With r²SCAN+D4, we obtain for Fe7C3 (Pnma) a spin moment of Fe of 2.43 μB.
Calculations on orthorhombic MoO3 with r²SCANh (remark: without LO-TO splitting) yield a top optical phonon of 1086 cm-1. When it is measured, the highest zone-centre phonon is 996 cm⁻¹ (298 K, b_u Mo-O1 stretch, infrared spectroscopy).
Calculations on monoclinic Bi7O5F11 (C2, #5) with HSEsol yield an energy of formation of -2.07 eV/atom.
With BEEF-vdW, we obtain for half-Heusler ErPdSb an elastic constant C33 of 132 GPa, an elastic constant C44 of 46.1 GPa and an elastic constant C66 of 46.1 GPa.
With vdW-DF3-opt2, we obtain for monoclinic Tl2CeP2S7 (P2_1/c, #14) a lattice constant a of 9.110 Å, a lattice constant b of 6.702 Å, a lattice constant c of 20.464 Å and a cell angle β of 107.68 degrees.
Calculations on monoclinic LaVI5O16 (P2_1/c, #14) with HSEsol yield a spin moment of V of 0.70 μB.
Calculations on B2 TlCl (on the r2SCAN+rVV10 structure) with G₀W₀@r²SCAN yield a computed band gap of 3.64 eV. Experimentally, it has a band gap of 3.2 eV (single crystal, luminescence excitation spectra).
Calculations on NiAs-type PtSn (P63/mmc) with vdW-DF-cx yield a lattice constant a of 4.128 Å and a lattice constant c of 5.458 Å. In the lab, it shows a = 4.1, c = 5.43 Å (NiAs type, composition may deviate from nominal).
With PBE+D3, we obtain for FeOCl (Pmmn) (remark: D3 may have made this false) a computed band gap of 0.25 eV. Experimentally, it has a band gap of 1.9 eV.
Calculations on Bi2MnTe4 (R-3m) with revPBE+D3 (remark: D3 may have made this false) yield a highest phonon at Γ with LO-TO splitting of 157 cm⁻¹.
With revPBE+D3, we obtain for filled skutterudite PrRu4P12 an energy of formation of -0.80 eV/atom.
Calculations on wurtzite AlN (P63mc) with DFT-PBE yield an energy of formation of -1.37 eV/atom. In the lab, it shows a formation enthalpy of -318 kJ/mol, or -1.648 eV/atom (hexagonal, 298 K).